Computed values

[PBE+D3(BJ)] hexagonal ReSe4W in P-6m2, under 3 GPa pressure: change in volume = -5.161 %
[LDA] cubic FLi in Fm-3m (remark: doubtful): hole mass (harmonic mean over directions) = 2.233 m_e
[MS2] antifluorite Mg2Pb, under 4 GPa pressure: volume = 24.5 Å³ per atom [experiment: Mg2Pb (Fm-3m) at ambient pressure: volume 26.38 Å³/atom (293 K, diffraction)]
[LDA] YSc2Al2N5 in R3m (remark: doubtful: the gap is so narrow that the bands may be inverted): mean electron mass = 0.31 electron masses